DFT results

Task: estimate the r2SCAN+U result for Cu₂O₃Sr in Cmmm, No. 65.
Answer: E_f -1.6 eV per atom

Q: What does DFT (r2SCAN) give for HgTa₂TiW₅ in P4/nmm, No. 129?
A: The magnetic moment per atom is 0.0 Bohr magnetons per atom.

Q: What does DFT (r2SCAN) give for a Ga₂₃In₈IrO₄₈(111̄) slab in P1, No. 1?
A: The surface energy is 0.7 J/m2.

Task: estimate the PBEsol ΔSCF, scaled to measurement result for NaS₇SiY₃ in P6₃, No. 173.
Answer: estimated lowest 4f→5d absorption energy of Ce³⁺ 2.80 eV

Task: estimate the DFT (r2SCAN) result for GeLa₄N₃ in P2₁/m, No. 11.
Answer: E_f -1.3 eV per atom

Task: estimate the r2SCAN+D4 result for BrGaTe in P3m1, No. 156.
Answer: volume 33 Å3/atom

Task: estimate the a calculation of effective masses (r2SCAN on HSE06's structure, without spin-orbit coupling) result for wurtsalt N₂ZnZr.
Answer: conduction-band density of states effective mass 8.93 m₀, hole density-of-states effective mass 1.23 m₀, average hole effective mass 0.61 m₀, minimum energy separation to the next conduction band for states near the CBM 1.52 eV, lightest principal electron mass 0.99 m₀ and largest principal value of the conduction-band effective mass tensor 7.43 m₀

Q: What does r2SCAN+rVV10 give for Ag₂GeRaS₄ in P3₁21, No. 152?
A: The E_f is -0.9 eV per atom.

Q: What does r2SCAN+rVV10 give for Au₄Cs₃K in P4/mmm, No. 123?
A: The shear modulus of elasticity is 10 GPa and the modulus of elasticity is 25 GPa.

Q: What does hybrid DFT (HSE06) give for Ag4TeO5 in C2/c?
A: The calculated bandgap energy is 0.9 eV.

Q: What does DFT (r2SCAN) give for SbSiTi in P4/nmm, No. 129?
A: The volume is 18 Å3/atom.

Task: estimate the r2SCAN+U result for GdO₅SiTi in P1̄, No. 2.
Answer: calculated bandgap energy 1.9 eV

Q: What does DFT (r2SCAN) give for CsLaO2 in R-3m?
A: The ⟨γ⟩_Wulff is 0.39 J/m2, the largest {hkl} Wulff area fraction is 78 %, the ECS flatness is 1.29, the elongation of the equilibrium morphology is 1, the Wulff shape sphericity Ψ is 0.84 and the formation energy E_f of 5 nm NPs is -2.724 eV per atom.

Q: What does r2SCAN+rVV10 give for Se₂Ta₃ in I4/mmm, No. 139?
A: The magnetic moment per atom is 0.0 Bohr magnetons per atom.

Task: estimate the DFT (r2SCAN) result for a Ni₂TiZr₂(221) slab in Pnnm, No. 58 (NM calculation).
Answer: vacuum work function 4.0 eV

Task: estimate the DFT (PBEsol) result for a CuNi₂SiZn₂(110) slab in P4/mmm, No. 123 (NM calculation).
Answer: vacuum work function 4.8 eV

Task: estimate the hybrid DFT (HSE06) result for CaGaO₄Sc in Pnma, No. 62.
Answer: calculated minimum direct energy gap 5.27 eV

Q: What does DFT (r2SCAN) give for hafnium zirconate (HfZrO₄) in Pban, No. 50?
A: The volume is 11 Å3/atom.

Q: What does DFT (r2SCAN) give for Fe₇Ge₄ in R3̄m, No. 166 (remark: the magnetic order is undecided)?
A: The magnetic moment per atom is 0.0 Bohr magnetons per atom.

Task: estimate the DFT (r2SCAN) result for Al₆Be₂O₁₁ in C2/c, No. 15.
Answer: calculated density 3.77 g/cm3 and atomization energy per atom 6.34 eV per atom

Task: estimate the hybrid DFT (HSE06) result for Nd2GeO5 in P21/c (remark: 4f levels left out).
Answer: calculated bandgap energy 5.7 eV

Q: What does DFT (r2SCAN) give for Sr3(BO3)As in P63/mmc?
A: The magnetic moment per atom is 0.0 Bohr magnetons per atom.

Task: estimate the hybrid DFT (HSE06) result for AsCa₂LiTe₂Zn in R3m, No. 160.
Answer: E_f -1.3 eV per atom

Task: estimate the r2SCAN0 result for CuF₃₂Sr₃Y₈ in P1, No. 1 (remark: the magnetic order is undecided).
Answer: largest local moment 0.86 μB and μ0M 0.02 T